Relaxed structures from a DFT study of interstitial Au in YOF (R-3m)

They can include metastable forms and reference structures, such as a clean host or a free molecule. Learned potentials proposed many of the starting structures, and made any amorphous part.

A periodic cell (AuF22O22Y22, charge +3), relaxed in r2SCAN with forces of up to 0.13 eV/Å left:
67
Lattice="7.5924 -6.5752 0 -7.5924 -2.1917 6.2998 -1.8981 -7.6711 -6.2998" pbc="T T T"
F 0.007 -8.709 -5.592
Y 1.68 -9.981 -4.678
Y 3.771 -13.18 -4.569
Y -1.944 -9.86 -4.569
O -0.097 -10.995 -4.049
O 3.747 -10.643 -3.983
O 2.137 -7.88 -3.953
O -1.921 -7.647 -4.04
Au 3.797 -8.768 -3.152
O 5.457 -9.655 -2.352
O -3.828 -6.515 -2.369
O 0.008 -13.154 -2.321
O -5.693 -9.876 -2.251
O -1.922 -9.829 -2.309
O 3.846 -6.891 -2.323
O 0.046 -6.606 -2.344
O 1.764 -9.96 -2.184
Y -3.795 -10.939 -1.765
Y -5.726 -7.686 -1.76
Y -1.918 -7.641 -1.787
Y -0.074 -10.984 -1.748
Y 0.068 -4.428 -1.714
Y 5.913 -7.555 -1.625
Y 3.669 -11.082 -1.524
Y 1.737 -7.743 -1.542
F -3.804 -8.626 -0.752
F 1.965 -5.522 -0.751
F -1.886 -5.367 -0.833
F -5.71 -12.106 -0.664
F -1.855 -12.091 -0.721
F -0.006 -2.251 -0.711
F 1.914 -12.215 -0.598
F -7.6 -8.698 -0.637
F -0.094 -8.74 -0.632
F 3.671 -8.881 -0.493
F -3.665 -10.845 0.489
F 0.097 -10.986 0.629
F -1.912 -7.51 0.595
F 0.011 -4.453 0.634
F -1.964 -14.204 0.746
F 1.859 -7.634 0.717
F 5.713 -7.618 0.661
F -3.786 -4.525 0.749
F 3.83 -4.407 0.726
F -5.703 -7.783 0.83
Y -1.733 -11.982 1.54
Y -3.665 -8.644 1.521
Y -7.66 -8.722 1.71
Y 0.078 -8.742 1.744
Y 1.88 -5.511 1.746
Y 3.798 -8.786 1.761
Y -5.672 -5.508 1.785
Y -1.864 -5.464 1.756
O -1.76 -9.765 2.18
O -1.897 -3.274 2.247
O 1.926 -9.895 2.306
O -0.006 -6.572 2.318
O 3.804 -6.605 2.286
O -7.634 -6.545 2.34
O -3.762 -6.636 2.366
O 0.098 -8.731 4.046
O -5.67 -5.503 4.037
O -1.902 -5.448 4.011
Y -3.769 -6.543 4.566
Y 0.021 -6.543 4.552
Y -5.647 -3.29 4.565
F -1.931 -7.648 5.568

A periodic cell (AuF22O22Y22, charge +1), relaxed in r2SCAN:
67
Lattice="7.5924 -6.5752 0 -7.5924 -2.1917 6.2998 -1.8981 -7.6711 -6.2998" pbc="T T T"
F 0.016 -8.497 -5.652
Y 3.802 -13.139 -4.551
Y -2.029 -9.775 -4.563
Y 2.022 -9.776 -4.563
O -0.007 -10.929 -4.244
O 3.816 -10.924 -4.012
O -1.916 -7.652 -3.999
O 1.924 -7.645 -3.989
O 0.003 -13.059 -2.338
O -1.855 -9.865 -2.329
O 1.852 -9.895 -2.329
O 5.664 -9.873 -2.312
O -5.697 -9.828 -2.298
O -3.818 -6.56 -2.309
O -0.033 -6.575 -2.323
Y -3.772 -10.933 -1.753
Y 1.889 -7.689 -1.751
Y 5.682 -7.658 -1.765
Y -0.13 -4.441 -1.75
Y 3.776 -10.956 -1.742
Y -0.01 -10.939 -1.714
Y -1.913 -7.668 -1.739
Y -5.69 -7.638 -1.743
F -7.592 -8.636 -0.758
F -5.47 -11.956 -0.674
F -1.914 -12.041 -0.69
F -3.78 -8.756 -0.713
F 3.769 -8.768 -0.723
F -0.013 -8.735 -0.694
F 1.883 -5.709 -0.676
F -1.973 -5.514 -0.743
F -0.212 -2.074 -0.669
F 1.899 -12.046 -0.647
Au 1.895 -3.267 -0.009
F -0.001 -10.944 0.631
F -1.872 -14.224 0.71
F -3.729 -10.89 0.726
F 1.897 -7.766 0.733
F -5.688 -7.675 0.682
F -1.917 -7.649 0.701
F 5.604 -7.621 0.724
F -0.205 -4.494 0.662
F 3.975 -4.508 0.665
F -3.788 -4.374 0.68
Y -1.884 -12.032 1.724
Y -0.008 -8.775 1.729
Y 3.781 -8.773 1.733
Y -7.587 -8.717 1.739
Y -3.788 -8.743 1.725
Y 1.896 -5.609 1.738
Y -5.688 -5.472 1.702
Y -1.923 -5.482 1.736
O -1.881 -9.851 2.29
O 1.892 -9.919 2.32
O 0.002 -6.596 2.291
O 3.772 -6.592 2.314
O -7.552 -6.514 2.316
O -3.843 -6.547 2.318
O -1.924 -3.264 2.304
O -3.781 -8.761 3.985
O 0.018 -8.735 3.981
O -1.873 -5.478 3.973
O -5.693 -5.471 4.224
Y -5.695 -3.13 4.545
Y -3.671 -6.635 4.551
Y 0.014 -6.544 4.551
F -1.814 -7.683 5.561

A periodic cell (AuF22O22Y22, charge -1), relaxed in r2SCAN with forces of up to 0.25 eV/Å left:
67
Lattice="7.5924 -6.5752 0 -7.5924 -2.1917 6.2998 -1.8981 -7.6711 -6.2998" pbc="T T T"
F 0.011 -8.51 -5.587
Y 3.81 -13.18 -4.53
Y 1.914 -9.865 -4.523
Y -1.914 -9.85 -4.515
O 3.805 -10.957 -3.984
O -1.897 -7.682 -3.972
O 1.913 -7.682 -3.991
O -0.005 -10.942 -3.769
O -0.019 -13.159 -2.252
O 1.933 -9.879 -2.251
O 5.684 -9.868 -2.315
O -5.707 -9.843 -2.309
O -3.814 -6.594 -2.287
O -0.015 -6.571 -2.313
O -1.909 -9.835 -2.235
Y 1.907 -7.702 -1.754
Y 5.68 -7.646 -1.777
Y -0.022 -4.387 -1.78
Y 3.814 -10.967 -1.737
Y -3.784 -10.942 -1.746
Y -5.721 -7.681 -1.731
Y -1.9 -7.659 -1.721
Y -0.004 -10.959 -1.646
F -1.952 -5.513 -0.756
F -1.917 -12.065 -0.67
F 1.9 -12.066 -0.705
F -5.487 -11.913 -0.722
F -3.823 -8.766 -0.669
F 0.026 -8.754 -0.683
F -7.613 -8.727 -0.735
F 3.822 -8.742 -0.689
F 1.906 -5.746 -0.73
F -0.23 -2.045 -0.712
Au 1.888 -3.306 0.012
F -1.93 -14.273 0.691
F -0.003 -10.951 0.705
F -3.755 -10.942 0.741
F -5.723 -7.689 0.679
F -1.876 -7.674 0.669
F 1.908 -7.708 0.738
F -0.261 -4.504 0.695
F 4.049 -4.52 0.689
F -3.778 -4.379 0.669
F 5.643 -7.63 0.77
Y -5.695 -5.481 1.647
Y -1.917 -12.054 1.735
Y -3.795 -8.783 1.716
Y 0.025 -8.759 1.728
Y -7.602 -8.744 1.748
Y 3.795 -8.749 1.736
Y -1.924 -5.5 1.752
Y 1.891 -5.499 1.785
O 1.915 -9.857 2.249
O -7.629 -6.566 2.247
O -3.796 -6.61 2.236
O -1.884 -9.853 2.278
O 0.004 -6.586 2.305
O 3.762 -6.573 2.329
O -1.907 -3.274 2.322
O -5.693 -5.49 3.773
O -3.794 -8.764 3.965
O 0.033 -8.767 3.961
O -1.903 -5.5 3.989
Y -3.795 -6.598 4.519
Y -5.686 -3.279 4.52
Y -0.004 -6.597 4.564
F -1.839 -7.731 5.531

A periodic cell (AuF22O22Y22, atomic moments summing to 0.9 μB), relaxed in r2SCAN with forces of up to 0.16 eV/Å left:
67
Lattice="7.5924 -6.5752 0 -7.5924 -2.1917 6.2998 -1.8981 -7.6711 -6.2998" pbc="T T T"
F 0.014 -8.509 -5.627
Y 3.804 -13.15 -4.541
Y -1.974 -9.806 -4.54
Y 1.971 -9.809 -4.54
O -0.003 -10.933 -3.955
O 3.807 -10.935 -4
O -1.908 -7.66 -3.99
O 1.916 -7.656 -3.994
O -0.008 -13.114 -2.29
O 1.901 -9.871 -2.284
O 5.677 -9.861 -2.317
O -5.703 -9.834 -2.301
O -1.891 -9.84 -2.281
O -3.814 -6.568 -2.296
O -0.024 -6.564 -2.322
Y 1.897 -7.681 -1.751
Y 5.682 -7.646 -1.774
Y -0.078 -4.41 -1.775
Y 3.795 -10.952 -1.736
Y -3.781 -10.933 -1.748
Y -0.004 -10.943 -1.714
Y -5.704 -7.652 -1.73
Y -1.906 -7.657 -1.731
F -1.952 -5.502 -0.75
F -1.918 -12.047 -0.689
F 1.897 -12.048 -0.676
F -5.468 -11.948 -0.682
F -3.804 -8.756 -0.692
F -7.605 -8.687 -0.748
F 0.009 -8.737 -0.697
F 3.803 -8.744 -0.706
F 1.877 -5.71 -0.69
F -0.213 -2.046 -0.683
Au 1.897 -3.274 -0.009
F -1.909 -14.243 0.69
F -3.743 -10.906 0.738
F -0.006 -10.939 0.661
F -5.708 -7.675 0.682
F -1.897 -7.656 0.675
F 1.908 -7.725 0.733
F -0.224 -4.466 0.675
F 4 -4.513 0.667
F -3.782 -4.366 0.673
F 5.627 -7.616 0.752
Y -1.902 -12.034 1.72
Y -3.792 -8.754 1.716
Y 0.006 -8.761 1.716
Y 3.789 -8.754 1.733
Y -7.597 -8.73 1.736
Y -5.695 -5.469 1.699
Y -1.917 -5.48 1.732
Y 1.896 -5.549 1.762
O 1.901 -9.873 2.275
O -1.883 -9.843 2.282
O -3.808 -6.572 2.266
O 0.004 -6.581 2.287
O 3.769 -6.575 2.325
O -7.601 -6.54 2.27
O -1.915 -3.261 2.311
O -5.695 -5.478 3.94
O -3.791 -8.753 3.975
O 0.024 -8.744 3.962
O -1.886 -5.481 3.973
Y -3.724 -6.608 4.525
Y -5.696 -3.192 4.523
Y 0.003 -6.564 4.552
F -1.833 -7.7 5.534

A periodic cell (AuF22O22Y22, charge +2, atomic moments summing to 0.9 μB), relaxed in r2SCAN:
67
Lattice="7.5924 -6.5752 0 -7.5924 -2.1917 6.2998 -1.8981 -7.6711 -6.2998" pbc="T T T"
F 0.015 -8.595 -5.669
Y 3.799 -13.129 -4.557
Y -2.052 -9.762 -4.524
Y 2.039 -9.759 -4.52
O -0.008 -10.932 -4.264
O 3.813 -10.927 -4.008
O -1.919 -7.644 -4.001
O 1.918 -7.637 -3.988
O 0.007 -13.064 -2.321
O -1.862 -9.874 -2.319
O 1.844 -9.885 -2.314
O 5.67 -9.868 -2.31
O -5.692 -9.832 -2.306
O -3.809 -6.554 -2.303
O -0.025 -6.583 -2.326
Y 5.686 -7.668 -1.758
Y -0.146 -4.46 -1.793
Y 3.779 -10.953 -1.734
Y -3.787 -10.941 -1.74
Y -0.015 -10.939 -1.676
Y -1.913 -7.666 -1.731
Y 1.888 -7.678 -1.737
Y -5.673 -7.642 -1.737
F -5.56 -11.995 -0.651
F -1.92 -12.042 -0.684
F -3.779 -8.763 -0.715
F 3.77 -8.764 -0.719
F -7.593 -8.667 -0.746
F -0.016 -8.733 -0.685
F 1.882 -5.619 -0.656
F -1.945 -5.503 -0.727
F -0.116 -2.113 -0.653
F 1.9 -12.042 -0.65
Au 1.895 -3.271 -0.008
F -0.006 -10.947 0.635
F 3.897 -4.452 0.644
F -0.126 -4.435 0.642
F -1.873 -14.225 0.706
F -3.755 -10.905 0.712
F -5.685 -7.679 0.672
F 1.895 -7.74 0.725
F -1.92 -7.646 0.7
F 5.629 -7.637 0.705
F -3.781 -4.373 0.671
Y -1.887 -12.034 1.718
Y -0.025 -8.77 1.723
Y 3.785 -8.776 1.717
Y -7.587 -8.733 1.724
Y -3.786 -8.746 1.716
Y -5.684 -5.473 1.662
Y -1.91 -5.473 1.724
Y 1.899 -5.637 1.78
O -1.89 -9.858 2.287
O 1.887 -9.92 2.303
O -0.005 -6.586 2.294
O 3.791 -6.59 2.307
O -7.543 -6.526 2.301
O -3.838 -6.539 2.306
O -1.925 -3.271 2.305
O -3.779 -8.769 3.987
O -0.001 -8.732 3.982
O -1.875 -5.471 3.977
O -5.691 -5.472 4.247
Y -3.647 -6.65 4.511
Y -5.7 -3.102 4.503
Y 0.007 -6.54 4.567
F -1.838 -7.674 5.58

A periodic cell (AuF22O22Y22, charge +4, atomic moments summing to 0.9 μB), relaxed in r2SCAN with forces of up to 0.12 eV/Å left:
67
Lattice="7.5924 -6.5752 0 -7.5924 -2.1917 6.2998 -1.8981 -7.6711 -6.2998" pbc="T T T"
F -0.007 -8.749 -5.657
F 1.996 -12.028 -5.581
Y 1.766 -9.891 -4.82
Y 3.792 -13.195 -4.554
Y -1.886 -9.884 -4.548
O 0.058 -10.927 -3.983
O 3.832 -10.649 -3.992
O -1.876 -7.67 -4.002
Au 3.809 -8.773 -3.16
O -0.002 -13.14 -2.315
O -5.692 -9.861 -2.263
O -1.882 -9.882 -2.295
O 2.171 -9.685 -2.329
O 3.787 -6.896 -2.329
O 0.012 -6.556 -2.297
O -3.791 -6.522 -2.337
O 5.675 -9.858 -2.233
Y -3.79 -10.955 -1.794
Y -0.025 -10.984 -1.756
Y -5.728 -7.674 -1.774
Y -1.887 -7.689 -1.776
Y 0.05 -4.382 -1.729
Y 3.857 -11.108 -1.488
Y 5.853 -7.655 -1.501
Y 1.747 -7.571 -1.54
F -3.785 -8.659 -0.779
F -1.82 -12.086 -0.733
F 1.867 -11.955 -0.716
F 0.046 -8.829 -0.739
F -7.642 -8.75 -0.696
F 2.015 -5.464 -0.712
F 0.034 -2.221 -0.665
F -1.856 -5.533 -0.648
F 3.874 -8.815 -0.484
F -3.849 -10.921 0.463
F -5.71 -7.629 0.627
F -1.988 -14.273 0.692
F -0.019 -10.91 0.717
F -1.841 -7.783 0.695
F 1.845 -7.651 0.712
F 0.076 -4.412 0.675
F 5.777 -7.615 0.752
F -3.781 -4.503 0.758
Y -1.72 -12.167 1.519
Y -3.831 -8.63 1.467
Y -7.616 -8.78 1.708
Y 0.05 -8.754 1.735
Y 3.816 -8.782 1.772
Y -5.679 -5.473 1.755
Y -1.838 -5.488 1.753
Y 1.918 -5.478 1.752
O -5.649 -9.88 2.212
O -1.875 -3.301 2.242
O -2.144 -10.053 2.308
O 1.908 -9.856 2.273
O -7.578 -6.607 2.276
O -3.775 -6.641 2.315
O 0.028 -6.598 2.293
O 3.81 -6.584 2.273
O -0.032 -8.81 3.962
O -5.69 -5.492 3.981
O -1.885 -5.481 4.006
Y 0.006 -6.589 4.527
Y -3.765 -6.542 4.532
Y -5.68 -3.278 4.526
F -3.852 -4.45 5.526
F -1.968 -7.708 5.559

A periodic cell (AuF22O22Y22, charge +5), relaxed in r2SCAN with forces of up to 0.18 eV/Å left:
67
Lattice="7.5924 -6.5752 0 -7.5924 -2.1917 6.2998 -1.8981 -7.6711 -6.2998" pbc="T T T"
F 0.026 -8.713 -5.625
Y 1.762 -9.944 -4.858
Y 3.777 -13.199 -4.54
Y -1.883 -9.884 -4.546
O 0.06 -10.929 -3.984
O 3.804 -10.627 -4.037
O -1.88 -7.655 -4.009
Au 3.806 -8.773 -3.162
O 0.003 -13.14 -2.314
O -5.697 -9.868 -2.251
O -1.874 -9.866 -2.303
O 2.2 -9.712 -2.303
O 5.419 -9.711 -2.308
O 3.815 -6.921 -2.29
O 0.079 -6.59 -2.338
O -3.792 -6.517 -2.328
Y -3.784 -10.951 -1.809
Y -0.031 -10.987 -1.76
Y -5.738 -7.683 -1.769
Y -1.868 -7.684 -1.792
Y 0.103 -4.418 -1.716
Y 1.779 -7.602 -1.474
Y 5.856 -7.603 -1.465
Y 3.808 -11.135 -1.444
F -1.815 -12.09 -0.771
F -3.782 -8.641 -0.795
F 1.845 -11.996 -0.674
F -7.654 -8.752 -0.697
F 0.06 -8.837 -0.733
F 2.005 -5.471 -0.727
F -1.816 -5.449 -0.724
F -0.008 -2.267 -0.699
F 3.813 -8.8 -0.45
F -3.798 -10.935 0.428
F -1.973 -14.267 0.701
F -0.033 -10.902 0.718
F -5.748 -7.709 0.698
F -1.819 -7.736 0.655
F 0.093 -4.418 0.674
F 3.881 -4.389 0.707
F 1.837 -7.641 0.751
F 5.78 -7.61 0.761
F -3.782 -4.521 0.774
Y -3.783 -8.601 1.422
Y -1.747 -12.141 1.454
Y 0.057 -8.752 1.739
Y -7.659 -8.748 1.699
Y -1.828 -5.478 1.749
Y 3.816 -8.785 1.789
Y -5.698 -5.476 1.771
Y 1.918 -5.483 1.768
O -1.866 -3.294 2.229
O -5.4 -10.025 2.281
O -2.178 -10.029 2.277
O 1.904 -9.867 2.28
O -7.643 -6.577 2.321
O -3.774 -6.644 2.309
O 0.023 -6.597 2.297
O 3.814 -6.591 2.289
O -0.035 -8.809 3.963
O -5.685 -5.503 3.988
O -1.888 -5.475 3.99
Y 0.008 -6.583 4.517
Y -3.753 -6.535 4.519
Y -5.683 -3.276 4.524
F -3.856 -4.454 5.516
F -1.958 -7.678 5.57

A periodic cell (AuF22O22Y22, charge +5), relaxed in r2SCAN with forces of up to 0.14 eV/Å left:
67
Lattice="7.5924 -6.5752 0 -7.5924 -2.1917 6.2998 -1.8981 -7.6711 -6.2998" pbc="T T T"
F -0.116 -8.847 -5.57
Y 3.787 -13.12 -4.639
Y 1.749 -10.019 -4.527
Y -1.948 -9.846 -4.518
Y -0.245 -6.537 -4.383
O 3.762 -10.823 -4.129
O -0.076 -10.996 -3.926
O -1.981 -7.681 -3.943
O 5.883 -10.043 -2.464
O -3.782 -6.451 -2.424
O 1.882 -9.802 -2.338
O -0.021 -13.148 -2.242
O -1.985 -9.827 -2.22
O 0.069 -6.616 -2.243
O -5.616 -9.794 -1.994
Y -3.718 -11.128 -1.898
Y 1.935 -13.997 -1.846
Y 3.785 -10.957 -1.813
Y -0.031 -10.926 -1.691
Y -1.95 -7.654 -1.67
Y 1.918 -7.703 -1.654
Y 5.748 -7.613 -1.72
Y 0.133 -4.498 -1.427
F 3.981 -8.844 -0.813
F -5.693 -12.141 -0.7
F -1.953 -12.055 -0.744
F 1.955 -11.97 -0.739
F 0.001 -8.814 -0.651
F -1.886 -5.476 -0.69
F -0.061 -2.277 -0.689
F 1.951 -5.52 -0.603
F -7.489 -8.904 -0.543
F -3.953 -8.083 -0.409
Au -5.69 -9.732 -0.002
F -3.833 -10.591 0.422
F 1.97 -7.751 0.619
F -3.766 -4.358 0.618
F -1.839 -14.217 0.663
F -1.798 -7.69 0.735
F 5.718 -7.637 0.654
F 3.761 -4.414 0.723
F 0.029 -11.071 0.77
F 0.008 -4.398 0.809
F -6.463 -7.212 1.034
Y -2.072 -11.919 1.481
Y 3.846 -8.735 1.577
Y 0.065 -8.782 1.726
Y -1.859 -5.519 1.689
Y -5.533 -5.344 1.673
Y -3.619 -8.624 1.849
Y 1.883 -5.515 1.786
O -5.726 -9.771 2.009
O -1.883 -9.874 2.319
O 0.048 -6.637 2.285
O 3.807 -6.621 2.296
O -3.772 -6.525 2.285
O -1.963 -3.285 2.262
O 2.031 -9.8 2.357
O -8.382 -6.384 2.883
O -5.761 -5.587 3.938
O -1.869 -5.564 3.948
O -3.817 -8.787 4.019
O 0.041 -8.803 4.033
Y 0.003 -6.606 4.532
Y -5.814 -3.459 4.527
Y -3.79 -6.598 4.577
F -1.895 -7.669 5.578

A periodic cell (AuF22O22Y22, charge +2, atomic moments summing to 0.9 μB), relaxed in r2SCAN with forces of up to 0.10 eV/Å left:
67
Lattice="7.5924 -6.5752 0 -7.5924 -2.1917 6.2998 -1.8981 -7.6711 -6.2998" pbc="T T T"
F 0.019 -8.787 -5.627
Y 3.786 -13.139 -4.552
Y -1.876 -9.864 -4.553
Y 1.887 -9.864 -4.567
O -0.004 -10.969 -4.005
O 3.788 -10.946 -4.031
O -1.907 -7.669 -4.046
O 1.896 -7.649 -4.017
O -0.011 -13.158 -2.304
O -5.684 -9.855 -2.314
O -1.902 -9.856 -2.289
O 1.885 -9.837 -2.319
O 5.679 -9.824 -2.325
O -3.8 -6.561 -2.278
O -0.002 -6.585 -2.301
Y -3.786 -10.954 -1.757
Y -0.002 -10.947 -1.758
Y 3.761 -10.944 -1.766
Y -5.682 -7.655 -1.763
Y -1.903 -7.662 -1.771
Y 1.899 -7.66 -1.764
Y -0.024 -4.393 -1.761
Y -1.761 -14.243 -1.577
Y 5.755 -7.775 -1.565
F -1.906 -5.4 -0.752
F -1.947 -12.069 -0.724
F -5.633 -12.041 -0.701
F 1.869 -12.017 -0.695
F -7.557 -8.76 -0.657
F -3.848 -8.81 -0.742
F 0.051 -8.772 -0.7
F 3.781 -8.702 -0.726
F 1.875 -5.496 -0.705
F -0.019 -2.257 -0.628
F -1.964 -7.618 0.506
F -5.742 -7.661 0.634
F -3.788 -4.303 0.608
F -1.863 -14.189 0.716
F -0.071 -10.96 0.673
F -3.764 -10.927 0.702
F 5.687 -7.746 0.734
F 1.913 -7.648 0.686
F -0.001 -4.436 0.7
F 3.733 -4.36 0.677
Y -1.972 -5.36 1.548
Y 0.159 -8.845 1.61
Y -3.945 -8.75 1.557
Y -1.922 -12.037 1.741
Y -7.616 -8.764 1.741
Y 3.806 -8.744 1.741
Y -5.742 -5.478 1.697
Y 1.886 -5.475 1.739
O -3.9 -6.507 2.194
O 1.937 -9.882 2.262
O -1.877 -9.692 2.301
O -0.08 -6.659 2.292
O -7.617 -6.565 2.292
O 3.786 -6.551 2.279
O -1.895 -3.314 2.311
Au -1.898 -7.669 3.142
O -3.726 -8.672 3.979
O -1.927 -5.648 3.975
O -5.747 -5.45 4.02
O 0.091 -8.819 4.088
Y -5.659 -3.278 4.58
Y -3.964 -6.489 4.663
F -1.859 -7.724 5.775

A periodic cell (AuF22O22Y22, charge -1), relaxed in r2SCAN with forces of up to 0.44 eV/Å left:
67
Lattice="7.5924 -6.5752 0 -7.5924 -2.1917 6.2998 -1.8981 -7.6711 -6.2998" pbc="T T T"
F -0.01 -8.745 -5.598
F 1.973 -11.886 -5.496
Y 3.785 -13.119 -4.596
Y -1.976 -9.841 -4.604
Y 1.875 -9.795 -4.573
O -0.084 -10.952 -4.058
O -1.947 -7.659 -4.086
O 3.797 -10.9 -4.022
O -0.054 -6.541 -2.493
O 5.613 -9.758 -2.403
O -3.844 -6.555 -2.373
O -1.913 -9.825 -2.319
O 1.852 -9.822 -2.334
O 0.068 -13.093 -2.202
O -5.718 -9.831 -2.236
Y -0.129 -4.187 -1.916
Y 3.771 -10.915 -1.777
Y -1.908 -7.631 -1.819
Y 1.972 -7.625 -1.771
Y 5.68 -7.613 -1.778
Y -3.816 -10.94 -1.705
Y -0.026 -10.887 -1.74
Y -5.657 -7.654 -1.704
F -0.042 -8.725 -0.763
F 3.816 -8.748 -0.78
F -2.143 -5.537 -0.833
F 0.051 -2.012 -0.826
F -5.722 -12.036 -0.692
F -1.905 -11.998 -0.705
F 1.954 -11.996 -0.671
F -7.617 -8.748 -0.707
F -3.767 -8.719 -0.721
F 3.105 -6.124 -0.281
Au 0.411 -5.973 -0.046
F -0.985 -3.736 0.324
F 0.05 -10.886 0.625
F -1.923 -14.206 0.671
F -3.82 -10.923 0.669
F 1.935 -8.053 0.74
F 5.656 -7.683 0.651
F -5.682 -7.645 0.664
F -1.884 -7.64 0.681
F -3.797 -4.304 0.688
Y -1.932 -11.992 1.662
Y -7.605 -8.738 1.67
Y -3.759 -8.716 1.659
Y -5.674 -5.463 1.713
Y -1.912 -5.406 1.736
Y 3.807 -8.781 1.762
Y 0.024 -8.747 1.752
Y 2.126 -5.444 1.871
O -5.68 -9.815 2.244
O -1.86 -9.833 2.21
O -7.616 -6.485 2.163
O -3.776 -6.51 2.26
O 1.901 -9.95 2.398
O 3.863 -6.629 2.351
O 0.039 -6.531 2.411
O -1.954 -3.256 2.452
O -3.737 -8.751 3.799
O 0 -8.718 3.974
O -1.912 -5.472 4.039
O -5.687 -5.602 4.061
Y -3.765 -6.614 4.578
Y 0.014 -6.544 4.573
Y -5.687 -3.28 4.574
F -1.878 -7.658 5.601

A periodic cell (AuF22O22Y22, charge -1), relaxed in r2SCAN with forces of up to 0.15 eV/Å left:
67
Lattice="7.5924 -6.5752 0 -7.5924 -2.1917 6.2998 -1.8981 -7.6711 -6.2998" pbc="T T T"
F -0.042 -8.688 -5.612
Y -1.908 -9.833 -4.613
Y 3.818 -13.134 -4.543
Y 1.897 -9.895 -4.499
O -0.003 -10.937 -4.064
O -1.927 -7.664 -3.971
O 1.932 -7.763 -3.876
O 3.759 -11.044 -3.83
O -1.842 -9.874 -2.452
O -0.082 -13.082 -2.415
O 1.864 -9.925 -2.201
O 5.607 -9.846 -2.188
O -3.815 -6.687 -2.215
O -0.051 -6.601 -2.239
O 3.765 -6.508 -2.123
Y 1.758 -14.136 -1.963
Y -3.589 -11.036 -1.707
Y 3.765 -11.016 -1.65
Y -0.04 -10.942 -1.722
Y 1.873 -7.685 -1.683
Y -0.088 -4.379 -1.717
Y -1.926 -7.771 -1.644
Y 5.664 -7.661 -1.632
F -1.772 -12.146 -0.746
F 3.735 -8.765 -0.662
F 0.014 -8.74 -0.657
F -1.941 -5.477 -0.654
F 1.829 -5.429 -0.674
F -0.036 -2.168 -0.675
F 1.81 -12.19 -0.622
F -7.676 -8.587 -0.64
Au -5.018 -9.382 -0.18
F -2.311 -9.709 -0.09
F -3.831 -11.682 0.549
F -0.035 -10.972 0.729
F 5.673 -7.683 0.716
F 1.846 -7.649 0.696
F -3.875 -4.377 0.715
F -0.055 -4.351 0.69
F 3.807 -4.308 0.665
F -1.964 -14.219 0.754
F -1.976 -7.517 0.779
F -5.773 -7.57 1.358
Y -0.093 -8.778 1.733
Y 3.734 -8.759 1.702
Y 1.828 -5.441 1.66
Y -1.975 -12.03 1.794
Y -7.631 -8.756 1.816
Y -5.785 -5.432 1.807
Y -1.923 -5.423 1.779
Y -3.695 -8.613 1.972
O 3.762 -6.491 2.147
O 1.788 -9.839 2.261
O -0.039 -6.575 2.282
O -1.931 -3.262 2.308
O -7.764 -6.534 2.379
O -3.776 -6.436 2.416
O -1.936 -9.867 2.468
O -4.034 -2.086 3.815
O -0.041 -8.748 4.035
O -5.799 -5.462 4.024
O -1.879 -5.493 4.054
Y -5.743 -3.248 4.544
Y -0.02 -6.583 4.564
Y -3.842 -6.481 4.639
F -3.943 -4.357 5.501
F -1.886 -7.66 5.676

A periodic cell (AuF22O22Y22, charge +4, atomic moments summing to 0.9 μB), relaxed in r2SCAN with forces of up to 0.20 eV/Å left:
67
Lattice="7.5924 -6.5752 0 -7.5924 -2.1917 6.2998 -1.8981 -7.6711 -6.2998" pbc="T T T"
F -0.14 -8.816 -5.559
Y 3.782 -13.111 -4.627
Y 1.774 -9.992 -4.532
Y -1.959 -9.853 -4.508
Y -0.234 -6.591 -4.439
O 3.754 -10.834 -4.098
O -0.067 -10.974 -3.948
O -1.992 -7.688 -3.939
O 5.866 -10.033 -2.434
O -3.796 -6.467 -2.408
O -0.004 -13.124 -2.279
O 1.882 -9.818 -2.321
O 0.068 -6.611 -2.271
O -1.981 -9.832 -2.22
O -5.643 -9.798 -2.028
Y -3.735 -11.114 -1.863
Y 1.914 -14.034 -1.845
Y 3.779 -10.963 -1.805
Y -0.027 -10.926 -1.703
Y 1.922 -7.697 -1.692
Y -1.939 -7.641 -1.679
Y 5.747 -7.618 -1.721
Y 0.142 -4.491 -1.444
F -1.908 -12.091 -0.763
F 3.992 -8.859 -0.8
F -5.689 -12.158 -0.69
F 1.954 -11.999 -0.722
F -0.004 -8.805 -0.666
F -1.88 -5.485 -0.675
F -0.047 -2.261 -0.691
F -7.703 -8.83 -0.645
F 1.951 -5.513 -0.612
F -3.914 -8.115 -0.425
Au -5.699 -9.714 0.008
F -3.642 -10.676 0.456
F 1.981 -7.754 0.587
F -3.776 -4.364 0.637
F -1.884 -14.202 0.717
F -1.792 -7.689 0.743
F 5.714 -7.642 0.665
F 3.769 -4.408 0.722
F 0.032 -11.056 0.758
F 0.007 -4.393 0.791
F -6.527 -7.18 1.074
Y -2.06 -11.928 1.476
Y 3.843 -8.735 1.611
Y 0.057 -8.786 1.719
Y -1.862 -5.517 1.706
Y -5.542 -5.337 1.693
Y -3.613 -8.671 1.838
Y 1.897 -5.502 1.775
O -5.695 -9.8 2.05
O -1.868 -9.878 2.332
O 2.015 -9.794 2.343
O 0.058 -6.625 2.278
O 3.802 -6.612 2.286
O -3.777 -6.545 2.275
O -1.959 -3.294 2.271
O -8.386 -6.355 2.914
O -5.742 -5.559 3.95
O -3.803 -8.786 4.029
O 0.013 -8.807 3.993
O -1.872 -5.557 3.958
Y 0.027 -6.613 4.531
Y -5.811 -3.395 4.53
Y -3.785 -6.599 4.563
F -1.881 -7.676 5.585
